{"formula": "AuCu I", "case": "at 1.5 GPa", "xc": "DFT-PBE", "density of states within about 0.2 eV of the Fermi level [states/eV per atom]": 0.311, "Drude plasma energy (mean over directions) [eV]": 8.272, "Drude plasma energy (in the basal plane) [eV]": 8.317, "Drude plasma energy (along c) [eV]": 8.181, "resistivity times mean free path, ρλ (mean over directions) [10⁻¹⁶ Ω m²]": 8.289, "resistivity times mean free path, ρλ (in the basal plane) [10⁻¹⁶ Ω m²]": 7.945}
{"formula": "CdIn₂SiO₄", "sg": "P-3m1", "xc": "DFT (LDA)", "remark": "doubtful", "density of states at the Fermi level [states/eV per atom]": 0.277}
{"formula": "WSi", "sg": "Cmmm", "xc": "PET-OMat-S (machine-learned potential)", "volume [Å³ per atom]": 15}
{"formula": "YAgTi₂O₆", "sg": "I-42m", "xc": "MS2", "hole mass (harmonic mean over directions) [m_e]": 1.867}
{"formula": "HfAgGa₂", "sg": "P4/mmm", "case": "-1.5% biaxial strain in the (001) plane", "xc": "SevenNet-0 (machine-learned potential)", "volume [Å³ per atom]": 18}
{"formula": "Mn₃PtO", "sg": "P-4m2", "case": "+0.8% uniaxial strain along [110]", "xc": "DFT-PBEsol", "remark": "doubtful: the cells may differ in a second way, such as a distortion that only some of them made, so their differences needn't come from the stated change", "density of states within about 0.4 eV of the Fermi level [states/eV per atom]": 0.896, "spin polarisation near the Fermi level [%]": 2.91, "largest spin moment on one atom [μB]": 2.772, "energy relative to the unstrained cell [meV/atom]": -0.388}
{"formula": "BeSe", "sg": "P4₂/mnm", "measured": "BeSe (F-43m): highest zone-centre phonon 501 cm⁻¹ (film, Raman scattering)", "xc": "revPBE+D3(BJ)", "remark": "without LO-TO splitting", "highest zone-center phonon frequency [cm⁻¹]": 588}
{"formula": "MoSn₃Se₈", "sg": "P-3m1", "xc": "rVV10", "volume [Å³ per atom]": 26}
{"formula": "SnSSe", "sg": "P6₃mc", "case": "+1.5% biaxial strain in the (0001) plane", "xc": "PBE+D3(BJ)", "strain normal to the (0001) plane [%]": -1.236}
{"formula": "Ag2ClI", "sg": "R-3m", "xc": "PET-OMat-S (machine-learned potential)", "remark": "without LO-TO splitting", "highest zone-center phonon frequency [cm⁻¹]": 139}
{"formula": "ReMoWO9", "sg": "P3m1", "xc": "rSCAN", "formation energy [eV per atom]": -2.0}
{"formula": "NbO2", "sg": "Fm-3m", "measured": "NbO2 (I41/a): formation enthalpy -189.7 kcal/mol, or -2.742 eV/atom (298 K)", "xc": "vdW-DF2", "formation energy [eV per atom]": -2.6}
{"formula": "ScInAlN₃", "sg": "Cm", "xc": "DFT-PBEsol", "computed smallest direct gap [eV]": 1.739}
{"formula": "SrCuHfO4", "sg": "I4mm", "case": "at 5 GPa", "xc": "PET-OMat-S (machine-learned potential)", "volume [Å³ per atom]": 12}
{"formula": "Na₂Pd₃Se₄", "sg": "Fddd", "xc": "PBEsol0", "computed band gap [eV]": 1.7}
{"formula": "Sc2GaAlO6", "sg": "R3", "xc": "r²SCAN+rVV10", "remark": "doubtful", "hole mass (harmonic mean over directions) [m_e]": 1.103}